Simulation summary

| crystal | symmetry | method | result | measured |
|---|---|---|---|---|
| Y₃Mg₃Rh₂Ga intermetallic | No. 189 | r2SCAN | hyperbolic bandwidth 0.00 eV; mean imaginary part of the interband dielectric function from 800 to 2500 nm 36 | - |
| AgMg₃Se₄ (silver magnesium selenide) | No. 221 | r2SCAN | G 40.2 GPa; E 101 GPa; Poisson's ratio ν 0.26; density 5.02 g/cc; inverse volume compressibility 69.7 GPa; A^U 0.06 | - |
| FrRa₂Zn₂F₉ (francium radium zinc fluoride) | No. 160 | r2SCAN shifted to the HSE06 gap + SOC | threshold energy for direct absorption of 1 per micrometer 7.36 eV; theoretical excess of the optical onset over the energy gap 0.55 eV; threshold energy for direct absorption of 10 per micrometer 8.51 eV; α_dir(589 nm) 0.00 per μm; ideal solar cell efficiency η (thickness L = 0.5 μm, direct absorption) 0.0 % | - |
| Hg(IO3)2 | P21 | r2SCAN+rVV10 | cell volume per atom 15.5 Å³/atom | volume 15.72 Å³/atom (diffraction) |
| LiHf₂Al₉ intermetallic | No. 123 | r2SCAN | shortest Al–Al bond length 2.80 Å; shortest Li–Al distance 2.80 Å; shortest Hf–Al distance 2.86 Å | - |
| Sr₈P₅Se | No. 82 | r2SCAN+rVV10 | 11 component of the elastic stiffness tensor in Voigt notation 92.7 GPa; 12 component of the elastic stiffness tensor in Voigt notation 20.1 GPa; 13 component of the elastic stiffness tensor in Voigt notation 20.2 GPa; 33 component of the elastic stiffness tensor in Voigt notation 93.5 GPa; 44 component of the elastic stiffness tensor in Voigt notation 21.2 GPa; 66 component of the elastic stiffness tensor in Voigt notation 20.9 GPa | - |
| LaNiCuGe2 | P4/nmm | r2SCAN | hyperbolic bandwidth 0.00 eV; mean imaginary part of the interband dielectric function from 800 to 2500 nm 25 | - |
| Sr₂AgIn₄Ga₃ intermetallic | No. 115 | r2SCAN | Bader volume averaged over Sr sites 21.0 Å3; Bader volume averaged over Ag sites 25.0 Å3; Bader volume averaged over In sites 26.9 Å3; Bader volume averaged over Ga sites 24.6 Å3 | - |